{"compound": "cubic S4 Sc2 Zn1", "space_group": "Fd3̄m, no. 227", "system": "on the r2SCAN structure", "method": "PBE0", "calculated minimum direct band gap [eV]": 2.24, "lab value": "optical gap 2.1 eV (spinel, optical absorption)"}
{"compound": "CuFeSe2", "space_group": "P-42m", "system": "on the r2SCAN structure", "method": "HISS", "calculated minimum direct band gap [eV]": 1.83}
{"compound": "orthorhombic K1 O10 V4", "space_group": "Cmcm, no. 63", "method": "optB86b-vdW", "enthalpy of formation [eV atom⁻¹]": -2.50}
{"compound": "orthorhombic Ag1 Rb2 S4 V1", "space_group": "Fddd, no. 70", "method": "r2SCAN0", "atomic volume [Å3/atom]": 28.6, "lab value": "volume 28.16 Å³/atom (diffraction)"}